| Formula | Space group | System | Functional | Remark | Mean atomic volume [Å3/atom] | measured |
|---|---|---|---|---|---|---|
| ordered Rb0.5K0.5PbSb | P4mm | - | vdW-DF-cx | - | 39.7 | - |
| Au3CsSe2 | P-3m1 | - | rMS-RPBEl | - | 39.0 | volume = 29.64 Å³/atom (diffraction) |
| Ni3Rh | Pm-3m | - | HSE06 hybrid DFT | - | 11.9 | - |
| Na2Rb2Te4Ti | C222 | - | DFT-LDA | - | 36.5 | - |
| AgCoS2 | C2/m | - | PET-OMat-S+D3(BJ) (machine-learned potential) | - | 16.6 | - |
| In2Se | P-3m1 | -1% biaxial strain in the (11-20) plane | HSE06 hybrid DFT | - | 27.7 | - |
| Au3In | I4/mmm | - | r²SCAN+SOC | - | 18.2 | Au3In (Pmmn): volume = 17.98 Å³/atom (diffraction) |
| Ta2NbW3 | P4/mmm | - | r2SCAN meta-GGA | - | 16.8 | - |
| ordered CaS0.5Te0.5 | R3m | - | DFT (PBEsol) | - | 35.9 | - |
| CoFe3Mn2 | P4/mmm | - | DFT (PBEsol) | doubtful | 10.3 | - |
| PbSe2 | I4/mcm | -0.75% uniaxial strain along [100] | GFN1-xTB (tight binding) | - | 23.3 | - |
| CaGa2Mg2 | I4/mmm | - | TM | doubtful: the cell isn't fully relaxed | 22.0 | - |